Calculated properties

| compound | space group | method | remark | volume [Å³ per atom] | experimental value |
|---|---|---|---|---|---|
| Ag₄Au₂Cu | Immm | PET-OMat-S (machine-learned potential) | - | 17.0 | - |
| ScPb₂ | P2₁/m | optPBE-vdW | - | 26.9 | - |
| Ni₃Fe₂Pt | P1 | EAM (force field) | - | 11.3 | - |
| ordered BaMg₀.₂₅Cd₀.₇₅ | Im3̄m | BEEF-vdW | - | 39.9 | - |
| Ba₄NiPt₇P₁₂ | P1̄ | GGA-PBEsol | - | 21.9 | - |
| MoSi₂ | Pnma | r²SCAN | - | 14.1 | MoSi2 (I4/mmm): volume 13.42 Å³/atom (diffraction) |
| ordered Sc₈Se₀.₅S₀.₅ | P6̄2m | r²SCAN | - | 23.1 | - |
| TaMoS₄ | Pmma | optPBE-vdW | - | 19.6 | - |
| UWB₄ | Cmmm | LDA | doubtful | 10.1 | - |
| Zr₄MoGa₃ | I4/mcm | MACE-MPA-0 (machine-learned potential) | - | 18.8 | - |
| V₈Ga₄BC₃ | R3m | GGA-PBEsol | - | 11.8 | - |
| Zr₅NbFe₃Zn₃ | Cmm2 | SevenNet-0 (machine-learned potential) | - | 16.9 | - |
| Ta₂WTeS₅ | Cm | rev-vdW-DF2 | - | 20.6 | - |
| MgSc2O | R3m | MACE-MPA-0 (machine-learned potential) | - | 17.3 | - |
| H2InPO5 | P-1 | PET-MAD-S 1.6 (machine-learned potential) | - | 10.3 | volume 10.28 Å³/atom (diffraction) |
| TaPt₃ | Pmmn | GGA-PBEsol | - | 15.4 | volume 15.39 Å³/atom (diffraction) |
| ordered Al₁.₅Ga₀.₅Te₅ | P1 | HSE06+D3 | - | 32.9 | - |
| Fr₂RbSb | P6₃/mmc | PET-MAD-S 1.6 (machine-learned potential) | - | 53.3 | - |
| Ni₈ZnHg₅Ge₂ | Amm2 | r²SCAN | - | 14.2 | - |
| ordered SnS₁.₅Se₀.₅ | P1̄ | HSE06+D3 | - | 24.6 | - |
| Ba3Hf3AsP5 | Cm | GGA-PBEsol | - | 23.9 | - |
| Ni2Ru2Co4Si3Ge | Pm | HSE | doubtful | 11.8 | - |
| SrZnGa₃ | Fmm2 | r2SCAN+SOC | - | 20.5 | - |
| BaSiTe3 | P-1 | PET-OMAD-S (machine-learned potential) | - | 34.9 | - |